Calculated properties

cubic Cr4CuSe8 (F-43m) / r2SCAN meta-GGA / cell volume per atom 20.6 Å³ per atom
tetragonal Ni2SrSi2N (I4/mmm) / r2SCAN meta-GGA / cell volume per atom 14.4 Å³ per atom
Sr3PuRe2N8 (P-3m1) / r2SCAN meta-GGA / cell volume per atom 16.5 Å³ per atom
CsPbBrF2 (Cmcm) / r2SCAN meta-GGA / cell volume per atom 27.6 Å³ per atom
tetragonal CaSr4Si3 (I4/mcm) / r2SCAN meta-GGA / cell volume per atom 31.4 Å³ per atom
tetragonal Co2La3B2N3 (I4/mmm) / r2SCAN meta-GGA / cell volume per atom 13.9 Å³ per atom
La2YBi3 (P-3m1) / r2SCAN+rVV10 / cell volume per atom 34.6 Å³ per atom
Ba2InPuO6 (I4/m) / r2SCAN+U / cell volume per atom 15.6 Å³ per atom
triclinic C17H15BrN2O2 (P-1) / r2SCAN+rVV10 / cell volume per atom 10.0 Å³ per atom
monoclinic Pd2Zr2P3 (C2/m) / r2SCAN meta-GGA / cell volume per atom 16.8 Å³ per atom
triclinic C6H8N2O2S (P-1) / r2SCAN+rVV10 / cell volume per atom 9.2 Å³ per atom; vs lab value: volume = 9.99 Å³/atom (293 K, diffraction)
tetragonal ZnNi6Fe (P4/mmm) / r2SCAN meta-GGA / cell volume per atom 10.9 Å³ per atom
tetragonal AuIr2Mg4 (I4/mmm) / r2SCAN meta-GGA / cell volume per atom 17.4 Å³ per atom
orthorhombic Zr3Sc13 (Amm2) / r2SCAN meta-GGA / cell volume per atom 24.6 Å³ per atom
CaPbCdCl6 (P-31c) / r2SCAN+rVV10 / cell volume per atom 27.8 Å³ per atom
tetragonal Pt5ZrMg2 (I4/mmm) / r2SCAN meta-GGA / cell volume per atom 15.9 Å³ per atom
tetragonal InNb3Ti4 (P4/mmm) / r2SCAN meta-GGA / cell volume per atom 17.9 Å³ per atom
monoclinic PtNiCa4 (C2/c) / r2SCAN meta-GGA / cell volume per atom 27.0 Å³ per atom
triclinic C19H16FN3O (P-1) / r2SCAN+rVV10 / cell volume per atom 9.2 Å³ per atom
Rb3Ag2CaBr9 (P-3m1) / r2SCAN+rVV10 / cell volume per atom 32.1 Å³ per atom
rhombohedral Mg3RbCs2H9 (R-3m) / r2SCAN meta-GGA / cell volume per atom 16.1 Å³ per atom
tetragonal Rh2CoYC (P4/mmm) / r2SCAN meta-GGA / cell volume per atom 13.6 Å³ per atom
cubic Bi2Ba6NF (Fm-3m) / r2SCAN+rVV10 / cell volume per atom 32.7 Å³ per atom
tetragonal Al8Au4SrSi (P4mm) / r2SCAN meta-GGA / cell volume per atom 18.9 Å³ per atom